DFT results

- beta-tin-type InSb [I-4m2], Hg substituting for In, under -1% of biaxial strain in the (001) plane, 25% Hg: PBEsol+D3(BJ) electronic DOS in a window of about ±0.4 eV centered on the Fermi energy 0.409 states/eV per atom
- copper (Cu) [#225], (001) slab, 8.9 Å film: PBE electronic DOS in a window of about ±0.2 eV centered on the Fermi energy 0.283 states/eV per atom
- Pb₂TeS [#166], boron at the sulfur position, 1 in 7: PBE net spin magnetisation per cell 1.066 μ_B, highest spin magnetic moment among all atomic sites 0.485 μ_B
- YSc₃Pt₄Bi₄ [#215]: r2SCAN ΔHf -1.09 eV atom⁻¹
- β-sodium disulfide [#194], neutral sodium vacancy (site 1 of 2), under +1% of biaxial strain in the (0001) plane, 32-atom cell, Na-rich: PBEsol ΔEf 2.50 eV
- YScN₂ [#12]: LDA (remark: doubtful: it includes the strain energy of another functional's geometry) ΔHf -2.37 eV atom⁻¹
- Ga₂TeSe [#164], atomically thin sheet, 2 layers: PET-MAD-S 1.6+D3(BJ) (machine-learned potential) cleavage energy 0.30 J/m2
- Sr₂NiTeO₆ [#87], lanthanum at the strontium position, 1 in 10: PBE (remark: not the ground state) theoretical widest band gap in the vicinity of the Fermi level 0.316 eV, theoretical ε(lowest unoccupied) − ε(highest occupied) 0.000 eV; vs expt.: undoped Sr2NiTeO6 (C2/m): band gap = 3.71 eV (powder, 298 K, diffuse reflectance)
- zinc blende cadmium sulfide, (110) slab, 8.3 Å film: PBE0@PBE electron affinity χ 3.69 eV; vs expt.: CdS (P63mc): electron affinity = 4.5 eV
- cristobalite-like boron phosphate, mercury at the boron position, 1 in 8: TPSS net spin magnetisation per cell 1 μ_B, highest spin magnetic moment among all atomic sites 0.188 μ_B
- LaBO3 [Pnma]: SevenNet-l3i5 (machine-learned potential) ΔHf -3.11 eV atom⁻¹
- Ge3N4 [I-43d], Sb substituting for Ge, 1 in 12: PBE (remark: doubtful) net spin magnetisation per cell 0.453 μ_B, highest spin magnetic moment among all atomic sites 0.079 μ_B